DFT results

V2O3(OH)2 in #12 by r2SCAN+rVV10 => largest atomic moment 0.78 μB, magnetisation 0.28 T, lead of parallel spins over the best other order 2 meV per magnetic atom
VFe6Ge in #166 by r2SCAN => largest atomic moment 2.71 μB, magnetisation 1.61 T, size of the spin polarisation at Fermi level 49 %
Fe2Ge3O8 in #186 by HSE06 => largest atomic moment 3.45 μB, magnetisation 0.00 T, lead of parallel spins over the best other order -6 meV per magnetic atom
Ba24CoSn7O40 in #82 by r2SCAN (remark: the magnetic order is undecided) => largest atomic moment 2.93 μB, magnetisation 0.04 T, lead of parallel spins over the best other order 0.0 meV per magnetic atom
Al16Sn7VO32 in #8 by r2SCAN (remark: the magnetic order is undecided) => largest atomic moment 2.16 μB, magnetisation 0.05 T, lead of parallel spins over the best other order 0.0 meV per magnetic atom
GdCo3B2 in #191 by r2SCAN (remark: the magnetic order is undecided) => largest atomic moment 7.05 μB, magnetisation 0.00 T, size of the spin polarisation at Fermi level 0.00 %; vs lab value: saturation moment per atom = 1.15 μB (magnetization)
Mn6CuGeN2 in #123 by r2SCAN (remark: the magnetic order is undecided) => largest atomic moment 3.24 μB, magnetisation 0.01 T, size of the spin polarisation at Fermi level 17 %, lead of parallel spins over the best other order -64 meV per magnetic atom
L21 Fe2MnSi by r2SCAN => largest atomic moment 2.76 μB, magnetisation 0.00 T, size of the spin polarisation at Fermi level 0.00 %, lead of parallel spins over the best other order -50 meV per magnetic atom; vs lab value: saturation moment per atom = 0.583 μB (L2_1)
La2Rh4SnSb3 in #115 by r2SCAN (remark: the magnetic order is undecided) => largest atomic moment 0.38 μB, magnetisation 0.04 T, size of the spin polarisation at Fermi level 9 %, lead of parallel spins over the best other order 1 meV per magnetic atom
Sr3CdV12O32 in #12 by r2SCAN+U (remark: the magnetic order is undecided) => largest atomic moment 0.77 μB, magnetisation 0.07 T, lead of parallel spins over the best other order 0.0 meV per magnetic atom
CsCrV2O7 in #13 by r2SCAN+U (remark: the magnetic order is undecided) => largest atomic moment 2.37 μB, magnetisation 0.24 T, lead of parallel spins over the best other order 0.0 meV per magnetic atom
Ce3Rh4Si4 in Immm by r2SCAN (remark: the magnetic order is undecided) => largest atomic moment 0.79 μB, magnetisation 0.14 T, size of the spin polarisation at Fermi level 51 %, lead of parallel spins over the best other order 0.0 meV per magnetic atom
Tb2NiMnO6 in #14 by r2SCAN+U (remark: 4f moments left out) => largest atomic moment 2.71 μB, magnetisation 0.53 T, lead of parallel spins over the best other order 15 meV per magnetic atom
V5Se8 in #12 by r2SCAN+rVV10 => largest atomic moment 2.10 μB, magnetisation 0.00 T, size of the spin polarisation at Fermi level 0.00 %
O3-NaVO2 by r2SCAN+U (remark: the magnetic order is undecided) => largest atomic moment 1.52 μB, magnetisation 0.00 T; vs lab value: NaVO2 (C2/m): ordered moment = 0.98 μB (powder, for V)
Mn2Ga2S5 in P-3m1 by r2SCAN+rVV10 => largest atomic moment 4.26 μB, magnetisation 0.00 T, lead of parallel spins over the best other order -61 meV per magnetic atom
Fe4O5 in #63 by r2SCAN (remark: the magnetic order is undecided) => largest atomic moment 3.68 μB, magnetisation 0.58 T, size of the spin polarisation at Fermi level 24 %, lead of parallel spins over the best other order -96 meV per magnetic atom
PbBi11F36 in #5 by r2SCAN0 (remark: the magnetic order is undecided) => largest atomic moment 0.21 μB, magnetisation 0.02 T
β-Ni2As2O7 by r2SCAN+U => largest atomic moment 1.73 μB, magnetisation 0.00 T, lead of parallel spins over the best other order -13 meV per magnetic atom
Zn15PdO16 in #8 by r2SCANh (remark: the magnetic order is undecided) => largest atomic moment 1.18 μB, magnetisation 0.06 T
Co7Al in Fm-3m by r2SCAN => largest atomic moment 1.94 μB, magnetisation 1.53 T, size of the spin polarisation at Fermi level 68 %, lead of parallel spins over the best other order 135 meV per magnetic atom
Ni2Mn3O8 in P63mc by r2SCAN+U (remark: the magnetic order is undecided) => largest atomic moment 2.58 μB, magnetisation 0.00 T, lead of parallel spins over the best other order -31 meV per magnetic atom
Heusler Co2VSi by r2SCAN => largest atomic moment 1.20 μB, magnetisation 0.78 T, size of the spin polarisation at Fermi level 100 %, lead of parallel spins over the best other order 100 meV per magnetic atom
perovskite-type TmRh3B by r2SCAN (remark: 4f moments left out; the magnetic order is undecided) => largest atomic moment 0.16 μB, magnetisation 0.07 T, size of the spin polarisation at Fermi level 6 %, lead of parallel spins over the best other order 2 meV per magnetic atom; vs lab value: saturation moment per atom = 1.16 μB (polycrystal, magnetization at 2 K in 120 kOe)